Computed values

Mg11CdZn12O24 (P-3m1, #164) / r²SCAN+rVV10 / splitting between the lowest and next conduction bands at the conduction band minimum 1.57 eV / closest approach in energy of the top valence band to the next lower band around the VBM 0.00 eV / hole effective mass in the lightest direction 2.13 m0 / largest principal effective mass of holes 39.2 m0 / energy separation between the VBM and the opposite-spin valence band edge 0.00 eV / energy separation between the highest and second-highest valence bands at the VBM k-point 0.00 eV
GaO(OH) (P63mc, #186) / r²SCAN+rVV10 / splitting between the lowest and next conduction bands at the conduction band minimum 2.14 eV / closest approach in energy of the top valence band to the next lower band around the VBM 0.00 eV / hole effective mass in the lightest direction 3.02 m0 / largest principal effective mass of holes 3.59 m0 / energy separation between the VBM and the opposite-spin valence band edge 0.00 eV / energy separation between the highest and second-highest valence bands at the VBM k-point 0.45 eV
NiAs-type BaO (P63/mmc, #194) / r²SCAN / splitting between the lowest and next conduction bands at the conduction band minimum 2.42 eV / closest approach in energy of the top valence band to the next lower band around the VBM 0.00 eV / hole effective mass in the lightest direction 0.74 m0 / largest principal effective mass of holes 1.80 m0 / energy separation between the VBM and the opposite-spin valence band edge 0.00 eV / energy separation between the highest and second-highest valence bands at the VBM k-point 0.92 eV
tetragonal GeO2 / r²SCAN+rVV10 / splitting between the lowest and next conduction bands at the conduction band minimum 4.11 eV / closest approach in energy of the top valence band to the next lower band around the VBM 0.73 eV / hole effective mass in the lightest direction 1.22 m0 / largest principal effective mass of holes 1.84 m0 / energy separation between the VBM and the opposite-spin valence band edge 0.00 eV / energy separation between the highest and second-highest valence bands at the VBM k-point 0.82 eV
ordered Mg0.45Cd0.05Zn0.5O (Pm, #6) / r²SCAN+rVV10 / splitting between the lowest and next conduction bands at the conduction band minimum 1.31 eV / closest approach in energy of the top valence band to the next lower band around the VBM 0.00 eV / hole effective mass in the lightest direction 2.21 m0 / largest principal effective mass of holes 13.65 m0 / energy separation between the VBM and the opposite-spin valence band edge 0.00 eV / energy separation between the highest and second-highest valence bands at the VBM k-point 0.06 eV
InAsO4 (C2/m, #12) / r²SCAN+rVV10 / splitting between the lowest and next conduction bands at the conduction band minimum 2.92 eV / closest approach in energy of the top valence band to the next lower band around the VBM 0.00 eV / hole effective mass in the lightest direction 3.31 m0 / largest principal effective mass of holes 8.20 m0 / energy separation between the VBM and the opposite-spin valence band edge 0.00 eV / energy separation between the highest and second-highest valence bands at the VBM k-point 0.06 eV
TlIn3(BO3)4 (R-3c, #167) / r²SCAN+rVV10 / splitting between the lowest and next conduction bands at the conduction band minimum 1.58 eV / closest approach in energy of the top valence band to the next lower band around the VBM 0.00 eV / hole effective mass in the lightest direction 1.81 m0 / largest principal effective mass of holes 3.87 m0 / energy separation between the VBM and the opposite-spin valence band edge 0.00 eV / energy separation between the highest and second-highest valence bands at the VBM k-point 0.00 eV
PrLuO3 (Pnma, #62) / r²SCAN+rVV10 / splitting between the lowest and next conduction bands at the conduction band minimum 0.00 eV / closest approach in energy of the top valence band to the next lower band around the VBM 0.00 eV / hole effective mass in the lightest direction 1.67 m0 / largest principal effective mass of holes 2.89 m0 / energy separation between the VBM and the opposite-spin valence band edge 0.00 eV / energy separation between the highest and second-highest valence bands at the VBM k-point 0.02 eV
Sr2Mn2OF6 (Fd-3m, #227) / r²SCAN+rVV10 / splitting between the lowest and next conduction bands at the conduction band minimum 0.97 eV / closest approach in energy of the top valence band to the next lower band around the VBM 0.00 eV / hole effective mass in the lightest direction 4.30 m0 / largest principal effective mass of holes 4.30 m0 / energy separation between the VBM and the opposite-spin valence band edge 0.00 eV / energy separation between the highest and second-highest valence bands at the VBM k-point 0.00 eV
CuMgBeAlS4 (P21) / r²SCAN / splitting between the lowest and next conduction bands at the conduction band minimum 0.39 eV / closest approach in energy of the top valence band to the next lower band around the VBM 0.04 eV / hole effective mass in the lightest direction 0.75 m0 / largest principal effective mass of holes 4.11 m0 / energy separation between the VBM and the opposite-spin valence band edge 0.00 eV / energy separation between the highest and second-highest valence bands at the VBM k-point 0.07 eV
LiCuMgSiS4 (P21, #4) / r²SCAN / splitting between the lowest and next conduction bands at the conduction band minimum 0.47 eV / closest approach in energy of the top valence band to the next lower band around the VBM 0.00 eV / hole effective mass in the lightest direction 2.45 m0 / largest principal effective mass of holes 4.68 m0 / energy separation between the VBM and the opposite-spin valence band edge 0.00 eV / energy separation between the highest and second-highest valence bands at the VBM k-point 0.17 eV
Tl3In(SO4)4F4 (P-1, #2) / r²SCAN+rVV10 / splitting between the lowest and next conduction bands at the conduction band minimum 0.78 eV / closest approach in energy of the top valence band to the next lower band around the VBM 0.00 eV / hole effective mass in the lightest direction 3.62 m0 / largest principal effective mass of holes 13.22 m0 / energy separation between the VBM and the opposite-spin valence band edge 0.00 eV / energy separation between the highest and second-highest valence bands at the VBM k-point 0.11 eV
ordered Ga0.25Al0.75N (Cm, #8) / r²SCAN+rVV10 / splitting between the lowest and next conduction bands at the conduction band minimum 1.49 eV / closest approach in energy of the top valence band to the next lower band around the VBM 0.00 eV / hole effective mass in the lightest direction 0.59 m0 / largest principal effective mass of holes 3.14 m0 / energy separation between the VBM and the opposite-spin valence band edge 0.00 eV / energy separation between the highest and second-highest valence bands at the VBM k-point 0.07 eV
LiGaSn2O6 (Pnn2) / r²SCAN+rVV10 / splitting between the lowest and next conduction bands at the conduction band minimum 2.74 eV / closest approach in energy of the top valence band to the next lower band around the VBM 0.00 eV / hole effective mass in the lightest direction 1.35 m0 / largest principal effective mass of holes 15.25 m0 / energy separation between the VBM and the opposite-spin valence band edge 0.00 eV / energy separation between the highest and second-highest valence bands at the VBM k-point 0.17 eV
Na3Pr2YO6 (Fddd) / r²SCAN+rVV10 / splitting between the lowest and next conduction bands at the conduction band minimum 0.12 eV / closest approach in energy of the top valence band to the next lower band around the VBM 0.00 eV / hole effective mass in the lightest direction 0.67 m0 / largest principal effective mass of holes 39.35 m0 / energy separation between the VBM and the opposite-spin valence band edge 0.00 eV / energy separation between the highest and second-highest valence bands at the VBM k-point 0.00 eV
GeAs2O7 (Pnn2, #34) / r²SCAN+rVV10 / splitting between the lowest and next conduction bands at the conduction band minimum 1.70 eV / closest approach in energy of the top valence band to the next lower band around the VBM 0.00 eV / hole effective mass in the lightest direction 4.11 m0 / largest principal effective mass of holes 20.08 m0 / energy separation between the VBM and the opposite-spin valence band edge 0.00 eV / energy separation between the highest and second-highest valence bands at the VBM k-point 0.18 eV
zinc-blende CdTe / r²SCAN+rVV10 / splitting between the lowest and next conduction bands at the conduction band minimum 3.86 eV / closest approach in energy of the top valence band to the next lower band around the VBM 0.00 eV / hole effective mass in the lightest direction 0.57 m0 / largest principal effective mass of holes 0.57 m0 / energy separation between the VBM and the opposite-spin valence band edge 0.00 eV / energy separation between the highest and second-highest valence bands at the VBM k-point 0.00 eV [experimental value: hole mass 0.72 mₑ (of the heavy hole)]
BiAlO3 (Pmc21, #26) / r²SCAN / splitting between the lowest and next conduction bands at the conduction band minimum 0.16 eV / closest approach in energy of the top valence band to the next lower band around the VBM 0.41 eV / hole effective mass in the lightest direction 0.61 m0 / largest principal effective mass of holes 0.96 m0 / energy separation between the VBM and the opposite-spin valence band edge 0.00 eV / energy separation between the highest and second-highest valence bands at the VBM k-point 0.52 eV
ordered K0.5Na1.5SrTeI2 (C2/m, #12) / r²SCAN+rVV10 / splitting between the lowest and next conduction bands at the conduction band minimum 0.13 eV / closest approach in energy of the top valence band to the next lower band around the VBM 0.00 eV / hole effective mass in the lightest direction 0.39 m0 / largest principal effective mass of holes 40.5 m0 / energy separation between the VBM and the opposite-spin valence band edge 0.00 eV / energy separation between the highest and second-highest valence bands at the VBM k-point 0.26 eV
ZnBe4S5 (Cmc21) / r²SCAN / splitting between the lowest and next conduction bands at the conduction band minimum 0.10 eV / closest approach in energy of the top valence band to the next lower band around the VBM 0.00 eV / hole effective mass in the lightest direction 0.89 m0 / largest principal effective mass of holes 1.45 m0 / energy separation between the VBM and the opposite-spin valence band edge 0.00 eV / energy separation between the highest and second-highest valence bands at the VBM k-point 0.00 eV
Rb2TeO3 (P21/c, #14) / r²SCAN+rVV10 / splitting between the lowest and next conduction bands at the conduction band minimum 0.20 eV / closest approach in energy of the top valence band to the next lower band around the VBM 0.00 eV / hole effective mass in the lightest direction 2.14 m0 / largest principal effective mass of holes 7.25 m0 / energy separation between the VBM and the opposite-spin valence band edge 0.00 eV / energy separation between the highest and second-highest valence bands at the VBM k-point 0.11 eV
ordered Ga0.25Al0.75GeAsO6 (P-3, #147) / r²SCAN+rVV10 / splitting between the lowest and next conduction bands at the conduction band minimum 1.08 eV / closest approach in energy of the top valence band to the next lower band around the VBM 0.04 eV / hole effective mass in the lightest direction 0.74 m0 / largest principal effective mass of holes 10.39 m0 / energy separation between the VBM and the opposite-spin valence band edge 0.00 eV / energy separation between the highest and second-highest valence bands at the VBM k-point 0.15 eV
Ba2ZnAs2S6 (P21, #4) / r²SCAN / splitting between the lowest and next conduction bands at the conduction band minimum 0.46 eV / closest approach in energy of the top valence band to the next lower band around the VBM 0.00 eV / hole effective mass in the lightest direction 2.64 m0 / largest principal effective mass of holes 8.48 m0 / energy separation between the VBM and the opposite-spin valence band edge 0.00 eV / energy separation between the highest and second-highest valence bands at the VBM k-point 0.10 eV
CaAs2O6 (P-31m, #162) / r²SCAN+rVV10 / splitting between the lowest and next conduction bands at the conduction band minimum 1.70 eV / closest approach in energy of the top valence band to the next lower band around the VBM 0.02 eV / hole effective mass in the lightest direction 3.51 m0 / largest principal effective mass of holes 8.12 m0 / energy separation between the VBM and the opposite-spin valence band edge 0.00 eV / energy separation between the highest and second-highest valence bands at the VBM k-point 0.22 eV
Zn3TiGe2O9 (P-3, #147) / r²SCAN+rVV10 / splitting between the lowest and next conduction bands at the conduction band minimum 0.30 eV / closest approach in energy of the top valence band to the next lower band around the VBM 0.00 eV / hole effective mass in the lightest direction 3.72 m0 / largest principal effective mass of holes 6.24 m0 / energy separation between the VBM and the opposite-spin valence band edge 0.00 eV / energy separation between the highest and second-highest valence bands at the VBM k-point 0.19 eV
TiGe2O6 (P42/mnm, #136) / r²SCAN+rVV10 / splitting between the lowest and next conduction bands at the conduction band minimum 1.23 eV / closest approach in energy of the top valence band to the next lower band around the VBM 0.41 eV / hole effective mass in the lightest direction 1.43 m0 / largest principal effective mass of holes 1.99 m0 / energy separation between the VBM and the opposite-spin valence band edge 0.00 eV / energy separation between the highest and second-highest valence bands at the VBM k-point 0.68 eV
Ag3BiF6 (P21/c) / r²SCAN+rVV10 / splitting between the lowest and next conduction bands at the conduction band minimum 0.70 eV / closest approach in energy of the top valence band to the next lower band around the VBM 0.00 eV / hole effective mass in the lightest direction 1.25 m0 / largest principal effective mass of holes 17.15 m0 / energy separation between the VBM and the opposite-spin valence band edge 0.00 eV / energy separation between the highest and second-highest valence bands at the VBM k-point 0.00 eV
GaSbO4 (P21/c, #14) / r²SCAN+rVV10 / splitting between the lowest and next conduction bands at the conduction band minimum 4.07 eV / closest approach in energy of the top valence band to the next lower band around the VBM 0.49 eV / hole effective mass in the lightest direction 1.27 m0 / largest principal effective mass of holes 2.05 m0 / energy separation between the VBM and the opposite-spin valence band edge 0.00 eV / energy separation between the highest and second-highest valence bands at the VBM k-point 0.61 eV
TlIn2(BO3)3 (P-3c1, #165) / r²SCAN+rVV10 / splitting between the lowest and next conduction bands at the conduction band minimum 0.32 eV / closest approach in energy of the top valence band to the next lower band around the VBM 0.00 eV / hole effective mass in the lightest direction 1.65 m0 / largest principal effective mass of holes 5.81 m0 / energy separation between the VBM and the opposite-spin valence band edge 0.00 eV / energy separation between the highest and second-highest valence bands at the VBM k-point 0.11 eV
ordered In0.25Ga0.75BO3 (P21/c, #14) / r²SCAN+rVV10 / splitting between the lowest and next conduction bands at the conduction band minimum 1.98 eV / closest approach in energy of the top valence band to the next lower band around the VBM 0.00 eV / hole effective mass in the lightest direction 2.25 m0 / largest principal effective mass of holes 7.34 m0 / energy separation between the VBM and the opposite-spin valence band edge 0.00 eV / energy separation between the highest and second-highest valence bands at the VBM k-point 0.10 eV
BeAs2O6 (C2/c, #15) / r²SCAN+rVV10 / splitting between the lowest and next conduction bands at the conduction band minimum 0.85 eV / closest approach in energy of the top valence band to the next lower band around the VBM 0.14 eV / hole effective mass in the lightest direction 1.64 m0 / largest principal effective mass of holes 16.83 m0 / energy separation between the VBM and the opposite-spin valence band edge 0.00 eV / energy separation between the highest and second-highest valence bands at the VBM k-point 0.41 eV
MgS (F-43m, #216) / r²SCAN / splitting between the lowest and next conduction bands at the conduction band minimum 4.44 eV / closest approach in energy of the top valence band to the next lower band around the VBM 0.00 eV / hole effective mass in the lightest direction 1.58 m0 / largest principal effective mass of holes 1.58 m0 / energy separation between the VBM and the opposite-spin valence band edge 0.00 eV / energy separation between the highest and second-highest valence bands at the VBM k-point 0.00 eV